Simulation summary

Calculations on a sheet of BiSbI6 (R3) (3 layers) with PBE+D3(BJ) yield an ionization energy of 6.10 eV.
With LDA, we obtain for C substituting for N (site 6 of 6) in In2GaN3 (P3m1) (1 in 18) a lattice constant a of 3.385 Å, a lattice constant c of 16.71 Å, a mean distance from the doped site to its 4 nearest neighbours of 2.067 Å and a change in volume per atom of 0.487 %.
Calculations on θ-Al2Cu with PET-OMat-S (machine-learned potential) yield a volume of 14.9 Å³/atom. In the lab, it shows a volume of 14.96 Å³/atom (diffraction).
With r2SCAN+D3(BJ), we obtain for a sheet of Sb2Se2Te (R3m) (3 layers) (remark: doubtful) an ionization energy of 5.49 eV.
With PBEsol, we obtain for tetragonal Co2NiAl(100) surface (I4/mmm) (film thickness 7.1 Å) (remark: doubtful: it includes the strain energy of another functional's geometry) a surface energy of 2.54 J/m2.
Calculations on Au on the Ni site in hexagonal PdNi (P-6m2) (1 of 18 replaced) with PET-OMat-S (machine-learned potential) yield a substitution energy of -0.11 eV.
Calculations on Hf on the W site in tetragonal WGeSi (I4mm) (1 of 9 replaced) with PBE yield a lattice constant a of 3.303 Å, a lattice constant c of 8.151 Å, a mean distance from the doped site to its 10 nearest neighbours of 2.737 Å and a change in volume per atom of 1.798 %.
With PBE, we obtain for orthorhombic SnSi (Pmma) a lattice constant a of 4.218 Å, a lattice constant b of 4.297 Å and a lattice constant c of 6.113 Å.
With PBEsol, we obtain for B2 CoAl(110) surface (Pm-3m) (film thickness 22.2 Å) (remark: doubtful: it includes the strain energy of another functional's geometry) a surface energy of 2.54 J/m2.
Calculations on neutral interstitial Hf in trigonal HfAsI (P3m1) ((0001) biaxial strain ε = -1% (indexed on the ordered crystal's axes), 27 atoms per cell) with WC yield a largest spin moment on one atom of 0.001 μB.
Calculations on Sb on the Ge site in a sheet of GeTe (Sb doping level: 25%) with r2SCAN (remark: doubtful) yield a net spin moment of the cell of 0.285 μB and a largest spin moment on one atom of 0.084 μB.
Calculations on monoclinic ScAlN2 (C2/m) with PBEsol yield a computed widest gap near the Fermi level of 0.673 eV and a computed gap between filled and empty levels of 0.673 eV.